First-principles data

crystal & space group & case & expt. & functional & remark & result \\
\hline
Hf-Pt-Cd compound Hf4PtCd & C2/m & - & - & PBEsol & - & average volume per atom 20 Å³/atom \\
lead aluminum zirconium oxide (PbAl2ZrO6) & R32 & - & - & SevenNet-l3i5 (machine-learned potential) & - & E_form -2.5 eV/atom \\
manganese sulfide (MnS) & I-4m2 & -1.5% biaxial strain in the (001) plane & unstrained MnS (α, Fm-3m): ordered moment 5 μB (for Mn, low temperature, neutron diffraction) & PBEsol & - & maximum spin magnetic moment on a single atom 3.869 Bohr magnetons \\
Li4ZrCO6 & C2 & on the lattice of Li4TiCO6 & - & r²SCAN+rVV10 & - & electron effective mass m* 1.58 m₀ \\
Ni-Au-Sn compound Ni2AuSn & P4/mmm & +1.2% biaxial strain in the (001) plane & - & LDA & - & electronic DOS in a window of about ±0.2 eV centered on the Fermi energy 0.493 states/eV per atom; mean magnitude of the group velocity on the Fermi surface 4.321 10⁵ m/s; strain-induced change in total energy 1.444 meV per atom; average in-plane normal stress (+ tensile, − compressive) 1.248 GPa \\
ordered Ba0.5Sr0.5Hf0.5Ti0.5O3 & F-43m & -2.25% biaxial strain in the (001) plane, other dimensions held & - & PBEsol & without LO-TO splitting & highest-frequency Γ mode without LO–TO splitting 885 cm⁻¹ \\
gold scandium oxide (AuScO2) & R-3m & - & - & PET-OMat-S (machine-learned potential) & - & polycrystalline shear modulus in the Voigt-Reuss-Hill approximation 35.38 GPa; Young's modulus E in the Hill approximation 97.13 GPa; elastic stiffness coefficient c11 181.6 GPa; elastic stiffness coefficient c12 59.11 GPa; elastic stiffness coefficient c13 101.1 GPa; elastic stiffness coefficient c33 331.2 GPa \\
Ta5CrC3Si3 & Cm & - & - & PW91 & doubtful: it includes the strain energy of another functional's geometry & E_form -0.3 eV/atom \\
tantalum niobium molybdenum carbide (Ta2NbMoC2) & P3m1 & - & - & PET-OMAD-S (machine-learned potential) & - & K0 232 GPa \\
SnSb2Se2Te2 & - & sheet, +1.6% uniaxial strain along a shortest lattice vector & - & HSE06@PBE & doubtful & ionization potential (IP) 4.8 eV \\
La-Cd-Pb compound La2CdPb & Amm2 & - & - & PET-OMAD-S (machine-learned potential) & - & E_form -0.4 eV/atom \\
δ3-MoN & - & - & volume 10.01 Å³/atom (diffraction) & PBE & - & average volume per atom 10 Å³/atom \\